PBEsol run on aluminum arsenide (space group #186), with the lattice vectors of AlP (remark: without LO-TO splitting) finished: maximum zone-center phonon frequency (no LO-TO splitting) = 407 cm^-1; vs experiment: unstrained AlAs (zinc blende, F-43m): highest zone-centre phonon = 363 cm⁻¹ (Raman)
r2SCAN run on NbMnCoAl (space group #216), -1% biaxial strain parallel to (001) finished: lowest optical phonon frequency at Γ (imaginary shown as negative) = 236.5 cm^-1
r2SCAN run on Li2CdSnS4 (space group Pmn21) finished: effective mass of electrons = 0.29 m₀
PET-MAD-S 1.6 (machine-learned potential) run on AsTe2I (space group #51) finished: K_0 = 26 GPa